Crystal; Space group; Case; Functional; Result; experiment
GaIn2Se3; -; two-dimensional crystal, -0.5% uniaxial strain along a shortest lattice vector; PBEsol; "lattice parameter along the a axis 3.889 Å; unit-cell edge length b 20.39 Å; average nearest-neighbor distance 2.549 Å; vertical height h between the lowest and highest atoms 5.527 Å; shortest center-to-vertex distance in the Ga coordination polyhedron 2.457 Å; longest Ga–neighbour distance in the first coordination sphere 2.489 Å"; -
monoclinic HfO2; P21/c; +2% biaxial strain in the (001) plane; PBE; "lattice parameter along the a axis 5.243 Å; unit-cell edge length b 5.293 Å; c lattice constant 5.250 Å; mass density 9.758 g/cm³; average nearest-neighbor distance 2.110 Å; shortest center-to-vertex distance in the Hf coordination polyhedron 2.079 Å"; "HfO2 (P21/c): a = 5.116, b = 5.172, c = 5.295 Å (on the paper's own axes); unstrained HfO2 (monoclinic, baddeleyite type, P21/c): density 10.108 g/cm³ (298 K, X-ray density)"
Pt3PdSi4; Pm; +2.4% biaxial strain in the (100) plane; PBEsol; "lattice parameter along the a axis 5.457 Å; unit-cell edge length b 3.652 Å; c lattice constant 6.101 Å; mass density 10.98 g/cm³; average nearest-neighbor distance 2.424 Å; shortest center-to-vertex distance in the Pd coordination polyhedron 2.421 Å"; -
AuCo2Ge2; Pmma; -; PBE; "lattice parameter along the a axis 5.215 Å; unit-cell edge length b 3.853 Å; c lattice constant 7.229 Å"; -
ReNCl4; I4; +0.8% uniaxial strain along [001]; r²SCAN+rVV10; "lattice parameter along the a axis 8.167 Å; c lattice constant 4.047 Å; mass density 4.208 g/cm³; average nearest-neighbor distance 2.087 Å; shortest center-to-vertex distance in the Re coordination polyhedron 1.675 Å; longest Re–neighbour distance in the first coordination sphere 1.675 Å"; unstrained ReNCl4 (I4): a = 8.267, c = 4.051 Å (crystal structure determination)
AlNiMn; P63/mmc; +1% uniaxial strain along [1-100]; PBE; "lattice parameter along the a axis 4.162 Å; c lattice constant 5.126 Å; mass density 6.115 g/cm³; average nearest-neighbor distance 2.448 Å; shortest center-to-vertex distance in the Ni coordination polyhedron 2.391 Å; longest Ni–neighbour distance in the first coordination sphere 2.740 Å"; -
TiPrO3; R-3c; +1% biaxial strain in the (0001) plane; PBE; "lattice parameter along the a axis 5.639 Å; c lattice constant 13.44 Å; mass density 6.373 g/cm³; average nearest-neighbor distance 2.101 Å; shortest center-to-vertex distance in the Ti coordination polyhedron 2.003 Å; longest Ti–neighbour distance in the first coordination sphere 2.003 Å"; -
V3C2F; P-4m2; -1.2% biaxial strain in the (001) plane; PBE; "lattice parameter along the a axis 2.744 Å; c lattice constant 8.156 Å; mass density 5.295 g/cm³; average nearest-neighbor distance 2.098 Å; shortest center-to-vertex distance in the V coordination polyhedron 2.057 Å; longest V–neighbour distance in the first coordination sphere 2.216 Å"; -
Bi2AgS3Br; P21/m; -1.2% uniaxial strain along [100]; PBEsol; "lattice parameter along the a axis 7.613 Å; unit-cell edge length b 3.994 Å; c lattice constant 10.91 Å; mass density 7.177 g/cm³; average nearest-neighbor distance 2.723 Å; shortest center-to-vertex distance in the Bi coordination polyhedron 2.598 Å"; -
AlNa2BC2; P-6m2; -; PBEsol; "lattice parameter along the a axis 3.161 Å; c lattice constant 8.645 Å; mass density 2.393 g/cm³; average nearest-neighbor distance 2.128 Å; shortest center-to-vertex distance in the C coordination polyhedron 1.825 Å; longest C–neighbour distance in the first coordination sphere 1.825 Å"; -
PbRbI2Br; Pmmm; at 1.5 GPa; r²SCAN; "lattice parameter along the a axis 4.363 Å; unit-cell edge length b 5.714 Å; c lattice constant 8.340 Å; mass density 5.002 g/cm³; average nearest-neighbor distance 3.230 Å; shortest center-to-vertex distance in the Pb coordination polyhedron 2.857 Å"; -
Cd2BaP2; P-3m1; +1% biaxial strain in the (11-20) plane; PBE; "lattice parameter along the a axis 4.478 Å; c lattice constant 7.677 Å; mass density 5.323 g/cm³; average nearest-neighbor distance 2.807 Å; shortest center-to-vertex distance in the Ba coordination polyhedron 3.280 Å; longest Ba–neighbour distance in the first coordination sphere 3.300 Å"; unstrained Cd2BaP2 (P-3m1): a = 4.402 Å (powder, Guinier X-ray diffraction)
MoSSe; P-6m2; -0.8% uniaxial strain along [1-100]; PBE+D3(BJ); "lattice parameter along the a axis 3.193 Å; c lattice constant 12.41 Å; mass density 6.243 g/cm³; average nearest-neighbor distance 2.458 Å; shortest center-to-vertex distance in the Se coordination polyhedron 2.510 Å; longest Se–neighbour distance in the first coordination sphere 2.516 Å"; -
Ni6Ir2GeSi7; Pm; +1% biaxial strain in the (001) plane; r²SCAN; "lattice parameter along the a axis 5.249 Å; unit-cell edge length b 3.447 Å; c lattice constant 11.41 Å; mass density 8.094 g/cm³; average nearest-neighbor distance 2.315 Å; shortest center-to-vertex distance in the Ir coordination polyhedron 2.337 Å"; -
AgCuTa2O6; R32; +0.5% uniaxial strain along [0001]; PBEsol; "lattice parameter along the a axis 5.305 Å; c lattice constant 14.13 Å; mass density 9.103 g/cm³; average nearest-neighbor distance 2.026 Å; shortest center-to-vertex distance in the Ag coordination polyhedron 2.256 Å; longest Ag–neighbour distance in the first coordination sphere 2.256 Å"; -
Li2SbNbO6; R-3; -; PBEsol; "lattice parameter along the a axis 5.150 Å; c lattice constant 13.74 Å; mass density 5.125 g/cm³; average nearest-neighbor distance 1.972 Å; shortest center-to-vertex distance in the Li coordination polyhedron 1.969 Å; longest Li–neighbour distance in the first coordination sphere 1.969 Å"; -
Ta2NbN3; P-62m; at 4 GPa; PBEsol; "lattice parameter along the a axis 5.161 Å; c lattice constant 2.880 Å; mass density 12.42 g/cm³; average nearest-neighbor distance 2.074 Å; shortest center-to-vertex distance in the Ta coordination polyhedron 2.141 Å; longest Ta–neighbour distance in the first coordination sphere 2.141 Å"; -
Ga8SeS7; P3m1; at 0.5 GPa; PBE+D3(BJ); "lattice parameter along the a axis 3.600 Å; c lattice constant 30.65 Å; mass density 4.156 g/cm³; average nearest-neighbor distance 2.353 Å; shortest center-to-vertex distance in the Ga coordination polyhedron 2.342 Å; longest Ga–neighbour distance in the first coordination sphere 2.443 Å"; -
simple cubic Bi; -; at 0.5 GPa; PBE; "lattice parameter along the a axis 3.266 Å; mass density 9.964 g/cm³; average nearest-neighbor distance 3.266 Å; mean distance d_avg of the 6 nearest atoms from the Bi site 3.266 Å"; Bi (native bismuth, R-3m) at ambient pressure: density 9.8 g/cm³
NiIrGe2; Pmn21; +1% biaxial strain in the (001) plane; PBE; "lattice parameter along the a axis 3.669 Å; unit-cell edge length b 5.442 Å; c lattice constant 6.071 Å; mass density 10.86 g/cm³; average nearest-neighbor distance 2.434 Å; shortest center-to-vertex distance in the Ir coordination polyhedron 2.435 Å"; -
WMo3Se6Te2; P3m1; -; rev-vdW-DF2; "lattice parameter along the a axis 3.359 Å; c lattice constant 26.62 Å; mass density 7.664 g/cm³; average nearest-neighbor distance 2.577 Å"; -
Ta3W2; Fmmm; -1% uniaxial strain along [100]; r²SCAN; "lattice parameter along the a axis 3.193 Å; unit-cell edge length b 4.647 Å; c lattice constant 22.94 Å; mass density 17.77 g/cm³; average nearest-neighbor distance 2.747 Å; shortest center-to-vertex distance in the W coordination polyhedron 2.686 Å"; -
spinel V2CuS4; -; -; PBEsol; "lattice parameter along the a axis 9.706 Å; mass density 4.266 g/cm³; average nearest-neighbor distance 2.246 Å; shortest center-to-vertex distance in the S coordination polyhedron 2.194 Å; longest S–neighbour distance in the first coordination sphere 2.374 Å"; a = 9.8 Å (cubic spinel), density 4.12 g/cm³ (spinel, X-ray density)
Cd2PCl; R3m; +0.8% biaxial strain in the (0001) plane; PBEsol; "lattice parameter along the a axis 4.324 Å; c lattice constant 20.39 Å; mass density 4.395 g/cm³; average nearest-neighbor distance 2.531 Å; shortest center-to-vertex distance in the Cl coordination polyhedron 2.749 Å; longest Cl–neighbour distance in the first coordination sphere 3.023 Å"; -